DFT results

With DFT-r2SCAN, we obtain for Ce2GdSi2 in P4/mbm, No. 127 (remark: the magnetic order is undecided) a max. atomic moment of 7.31 μB, a saturation magnetisation μ_0M_s of 0.92 T and an absolute value of the spin polarization at E_F of 50 %. With DFT-r2SCAN, we obtain for Fe3Co4 in I4/mmm a max. atomic moment of 3.06 μB, a saturation magnetisation μ_0M_s of 2.36 T, an absolute value of the spin polarization at E_F of 25 % and an energy advantage of parallel spin alignment over the best alternative arrangement of 93 meV per magnetic atom. With DFT-r2SCAN, we obtain for filled skutterudite CeRu4Sb12 a max. atomic moment of 1.04 μB, a saturation magnetisation μ_0M_s of 0.00 T, an absolute value of the spin polarization at E_F of 0.00 % and an energy advantage of parallel spin alignment over the best alternative arrangement of -11 meV per magnetic atom. With DFT-r2SCAN, we obtain for U4Ni2C5 in Pmmm a max. atomic moment of 1.66 μB, a saturation magnetisation μ_0M_s of 0.00 T and an absolute value of the spin polarization at E_F of 0.00 %. Calculations on ZnRuO4 in P2/c, No. 13 with DFT-r2SCAN yield a max. atomic moment of 0.80 μB, a saturation magnetisation μ_0M_s of 0.00 T and an energy advantage of parallel spin alignment over the best alternative arrangement of -47 meV per magnetic atom. Calculations on Cu3Cl4 in I-42m, No. 121 with DFT-r2SCAN yield a max. atomic moment of 0.25 μB, a saturation magnetisation μ_0M_s of 0.08 T, an absolute value of the spin polarization at E_F of 84 % and an energy advantage of parallel spin alignment over the best alternative arrangement of 4 meV per magnetic atom. Calculations on Ba7RhTa16O48 in C2/m, No. 12 with r2SCANh yield a max. atomic moment of 0.83 μB and a saturation magnetisation μ_0M_s of 0.01 T. With r2SCAN+U, we obtain for FeW7(P2O7)8 in P-1, No. 2 a max. atomic moment of 4.13 μB, a saturation magnetisation μ_0M_s of 0.09 T and an energy advantage of parallel spin alignment over the best alternative arrangement of -1 meV per magnetic atom. Calculations on VRu3 in P63/mmc, No. 194 with DFT-r2SCAN yield a max. atomic moment of 0.52 μB, a saturation magnetisation μ_0M_s of 0.07 T, an absolute value of the spin polarization at E_F of 12 % and an energy advantage of parallel spin alignment over the best alternative arrangement of 8 meV per magnetic atom. With r2SCAN+rVV10, we obtain for FeCd3In8Sn4As16 in I-4m2, No. 119 a max. atomic moment of 3.22 μB, a saturation magnetisation μ_0M_s of 0.00 T and an energy advantage of parallel spin alignment over the best alternative arrangement of -14 meV per magnetic atom. Calculations on FeCo4Al in C2/m, No. 12 with DFT-r2SCAN yield a max. atomic moment of 2.99 μB, a saturation magnetisation μ_0M_s of 1.65 T, an absolute value of the spin polarization at E_F of 60 % and an energy advantage of parallel spin alignment over the best alternative arrangement of 58 meV per magnetic atom. In the lab, MnS (Fm-3m) shows an ordered moment of 5 μB (α, for Mn, low temperature, neutron diffraction). With r2SCAN+rVV10, we obtain for α-MnS a max. atomic moment of 4.28 μB, a saturation magnetisation μ_0M_s of 0.00 T and an energy advantage of parallel spin alignment over the best alternative arrangement of -123 meV per magnetic atom. With DFT-r2SCAN, we obtain for Ca2Co12P7 in P-6 a max. atomic moment of 1.36 μB, a saturation magnetisation μ_0M_s of 0.35 T, an absolute value of the spin polarization at E_F of 45 % and an energy advantage of parallel spin alignment over the best alternative arrangement of 22 meV per magnetic atom. With DFT-r2SCAN, we obtain for MgCoAl4 in Cmcm, No. 63 a max. atomic moment of 0.57 μB, a saturation magnetisation μ_0M_s of 0.00 T, an absolute value of the spin polarization at E_F of 0.00 % and an energy advantage of parallel spin alignment over the best alternative arrangement of -5 meV per magnetic atom. Calculations on Ag12Zn12PdIn11Se36 in Cm, No. 8 with r2SCAN+rVV10 yield a max. atomic moment of 0.83 μB, a saturation magnetisation μ_0M_s of 0.00 T and an energy advantage of parallel spin alignment over the best alternative arrangement of -26 meV per magnetic atom. With DFT-r2SCAN, we obtain for CuNi2O4 in C2/m, No. 12 a max. atomic moment of 0.92 μB, a saturation magnetisation μ_0M_s of 0.17 T and an absolute value of the spin polarization at E_F of 100 %. With DFT-r2SCAN, we obtain for Sr15Ge16IrO48 in I-42m (remark: the magnetic order is undecided) a max. atomic moment of 2.05 μB, a saturation magnetisation μ_0M_s of 0.04 T and an energy advantage of parallel spin alignment over the best alternative arrangement of 0.0 meV per magnetic atom. With r2SCAN+rVV10, we obtain for CoMoC2O4N2H8 in P21/c, No. 14 (remark: the magnetic order is undecided) a max. atomic moment of 2.53 μB, a saturation magnetisation μ_0M_s of 0.21 T and an energy advantage of parallel spin alignment over the best alternative arrangement of -1 meV per magnetic atom. With r2SCAN+U+rVV10, we obtain for SrMn2F6 in Pnma, No. 62 a max. atomic moment of 4.20 μB, a saturation magnetisation μ_0M_s of 0.00 T and an energy advantage of parallel spin alignment over the best alternative arrangement of -14 meV per magnetic atom. In the lab, Co2FeGe (Fm-3m) shows a saturation moment per atom of 1.425 μB (full-Heusler). Calculations on L21 Co2FeGe with DFT-r2SCAN yield a max. atomic moment of 3.12 μB, a saturation magnetisation μ_0M_s of 1.51 T and an absolute value of the spin polarization at E_F of 100 %. Calculations on Mg8AuBe7Si16P32 in I-4, No. 82 with DFT-r2SCAN (remark: the magnetic order is undecided) yield a max. atomic moment of 0.13 μB and a saturation magnetisation μ_0M_s of 0.01 T. Calculations on Zn16Hf7RuO32 in C2/m, No. 12 with r2SCANh (remark: the magnetic order is undecided) yield a max. atomic moment of 1.21 μB and a saturation magnetisation μ_0M_s of 0.03 T. With r2SCAN+rVV10, we obtain for CrSnS3 in R-3, No. 148 (remark: the magnetic order is undecided) a max. atomic moment of 2.75 μB, a saturation magnetisation μ_0M_s of 0.00 T and an energy advantage of parallel spin alignment over the best alternative arrangement of 0.0 meV per magnetic atom. With r2SCAN+rVV10, we obtain for Sc5C in R-3m, No. 166 (remark: the magnetic order is undecided) a max. atomic moment of 0.66 μB, a saturation magnetisation μ_0M_s of 0.21 T, an absolute value of the spin polarization at E_F of 6 % and an energy advantage of parallel spin alignment over the best alternative arrangement of 2 meV per magnetic atom.